When the ScTi5N3(40-3) surface (C2/m, No. 12) is calculated with r²SCAN, the surface formation energy is 2.2 J m⁻².

When GeAs (P6_3/m, No. 176) is calculated with r²SCAN, the ρ is 3.20 g/cm^3, the E_compound − E_competing phases is 20 meV/atom and the E_coh is 3.42 eV/atom. In the lab, GeAs (tetragonal high-pressure phase (distorted NaCl), quenched, I4mm) shows a density of 6.1 g/cm³ (X-ray density).

When the Ti9O2N4(01-13) surface (P-3c1, No. 165) is calculated with r²SCAN, the workfunction is 3.2 eV.

When v_N× in Zr15WO9N16 (R3, No. 146) (μ_N at the N-rich limit) is calculated with r²SCAN, the defect formation energy is 1.1 eV.

When the MgNi2As2(103) surface (I4/mmm, No. 139) is calculated with r²SCAN, the non-dissociative H2 adsorption energy with the r2SCAN functional is -0.06 eV.

We ran r²SCAN on corundum-type V2O3 (R-3c, No. 167) and found that its ρ is 5.02 g/cm^3, its E_compound − E_competing phases is -38 meV/atom, its E_coh is 6.23 eV/atom and its density of states at the Fermi level is 0.44 per eV per atom. In experiments on it, the density is 5.0216 g/cm³ (corundum, 298 K, X-ray diffraction) and the cohesive energy is 6.21 eV per atom (heats of formation).

When Sr16Sn7PoO32 (P2/m, No. 10) is calculated with G0W0 with spin-orbit coupling, the theoretical band gap Eg is 3.8 eV.

We ran r²SCAN+rVV10 on Sc3AlN2 (P6_3/mmc, No. 194) and found that its elastic shear modulus is 102 GPa and its elastic modulus (E) is 245 GPa.

When Rb2BaCr2O8 (R-3m) is calculated with HSE, the theoretical band gap Eg is 4.5 eV.

We ran HSE on Be2TeSe (I-42d, No. 122) and found that its p-type Fermi surface complexity factor calculated with the HSE06 hybrid functional is 1.0, its minimum effective mass of holes over all directions at the HSE06 level is 0.50 m₀, its largest principal hole effective mass (HSE06) is 0.58 m₀, its smallest HSE06-calculated vertical energy distance from the hole band to the next band near the VB edge is 0.04 eV, its assured Nv*K* for holes (HSE06) is 1.0 and its assured hole density-of-states effective mass (HSE06) is 0.54 m₀.

We ran r²SCAN+rVV10 on the Rh2SnAs(010) surface (P2_1/c, No. 14) and found that its workfunction is 4.7 eV.

We ran r²SCAN+rVV10 on InGa3Se5 (C2, No. 5) and found that its elastic shear modulus is 17 GPa and its elastic modulus (E) is 42 GPa.

When PaS2 (P-3m1) is calculated with r²SCAN+rVV10, the E_f is -1.8 eV/atom.

We ran r²SCAN on Fe6GaAl (Cmmm, No. 65) and found that its bulk modulus is 172 GPa.

When the Ca3Mg8Rh4(111) surface (Fm-3m, No. 225) is calculated with r²SCAN, the surface formation energy is 0.9 J m⁻².

We ran r²SCAN on RbTi2O4 (C2/m, No. 12) and found that its ρ is 4.47 g/cm^3 and its E_coh is 6.06 eV/atom.

We ran r²SCAN on YCu6Al6 (Immm, No. 71) and found that its elastic shear modulus is 85 GPa and its elastic modulus (E) is 208 GPa.

When the AgTaF8(100) surface (Cmcm, No. 63) is calculated with r²SCAN+rVV10 (remark: about 0.7 eV less on a face of like energy), the ionisation potential from a semi-local functional is 9.86 eV and the electron affinity (semilocal DFT) is 8.76 eV.

We ran r²SCAN+rVV10 on BaY4Ga5 (Cmcm, No. 63) (remark: the magnetic order is undecided) and found that its net spin moment is 0.1 Bohr magnetons per atom.

When KZr3C2S2 (R-3m, No. 166) is calculated with r²SCAN, the elastic shear modulus is 81 GPa and the elastic modulus (E) is 197 GPa.

When Ba24HgHf5O34(O2) (P1, No. 1) is calculated with r²SCAN0, the E_f is -2.9 eV/atom.

We ran r²SCAN on LiSb(PO4)2 (C2/m, No. 12) and found that its volume is 13 Å³ per atom.

When Mg2Zn2As2Te (R-3m, No. 166) is calculated with HSE06+D3, the volume is 20 Å³ per atom.

We ran r²SCAN on Mn2Co2RhSb2 (P-4m2, No. 115) and found that its elastic shear modulus is 67 GPa and its elastic modulus (E) is 173 GPa.

We ran r²SCAN on BaAuSi (P2_13, No. 198) and found that its E_f is -0.7 eV/atom.

We ran r²SCAN on BaSrSc6Ti2Os6Sb2 (P4mm, No. 99) and found that its volume is 21 Å³ per atom.

We ran r²SCAN on MgInAlSiO6 (P21) and found that its volume is 9 Å³ per atom.

We ran r²SCAN on Pt4Cu2ZnAl (Cmmm, No. 65) and found that its ρ is 15.08 g/cm^3, its E_compound − E_competing phases is -8 meV/atom, its E_coh is 5.04 eV/atom and its density of states at the Fermi level is 0.28 per eV per atom.

When Pb4CdTe5 (I4/m, No. 87) is calculated with r²SCAN+rVV10, the elastic shear modulus is 23 GPa and the elastic modulus (E) is 60 GPa.

We ran r²SCAN+rVV10 on W3Te2Se4 (Cm, No. 8) and found that its net spin moment is 0.0 Bohr magnetons per atom.

We ran HSE on alpha-ZrW2O8 and found that its theoretical band gap Eg is 5.3 eV. In experiments on ZrW2O8 (P213), the optical gap is 4.0 eV (at an unstated temperature).

When NaAcMg4Zn12N12 (R3) is calculated with r²SCANh, the ρ is 6.09 g/cm^3.